{"formula": "BiCuSeO", "sg": "P4/nmm", "xc": "r2SCAN0", "computed band gap [eV]": 2.13, "observed": "band gap 0.8 eV (tetragonal ZrCuSiAs type, powder, 300 K, UV-Vis diffuse reflectance)"}
{"formula": "GeScSe3", "sg": "R-3", "xc": "evGW@r2SCAN", "computed band gap [eV]": 2.71}
{"formula": "Mn2As2O7", "sg": "C2/m", "xc": "HSE06", "remark": "not the ground state", "computed band gap [eV]": 2.87}
{"formula": "CoFeInTi", "sg": "F-43m", "xc": "WC", "computed band gap [eV]": 0.00}
{"formula": "AlAs3Ga4P2", "sg": "R3m", "case": "-3% (0001) biaxial strain", "xc": "MS2", "computed band gap [eV]": 1.17}
{"formula": "MgS4Te2Zn5", "sg": "Cm", "xc": "DD-r2SCANH", "computed band gap [eV]": 2.47}
{"formula": "InIr2Pb", "sg": "P4/mmm", "xc": "vdW-DF-cx", "computed band gap [eV]": 0.00}
{"formula": "S2Se4Ti3", "sg": "P-3m1", "xc": "HSE06", "computed band gap [eV]": 0.00}
{"formula": "SiGe", "sg": "P21", "case": "-3% uniaxial strain along [100]", "xc": "DD-r2SCANH", "computed band gap [eV]": 1.15, "observed": "Si0.5Ge0.5 (alloy, amorphous): optical gap 1.43 eV (film, hydrogenated a-Si,Ge:H, about 50 at.% Ge, magnetron sputtered, Tauc plot)"}
{"formula": "As2Bi5In7", "sg": "R3m", "case": "in the unit cell of In7As2Sb5", "xc": "r2SCAN+D3(BJ)-ATM", "computed band gap [eV]": 0.00}
{"formula": "Cl3FRb2V", "sg": "Immm", "case": "+1.6% [001] uniaxial strain", "xc": "r2SCAN", "remark": "not the ground state", "computed band gap [eV]": 1.32}
{"formula": "InSbTe4", "sg": "C2/m", "xc": "HSE12s+SOC", "computed band gap [eV]": 0.00}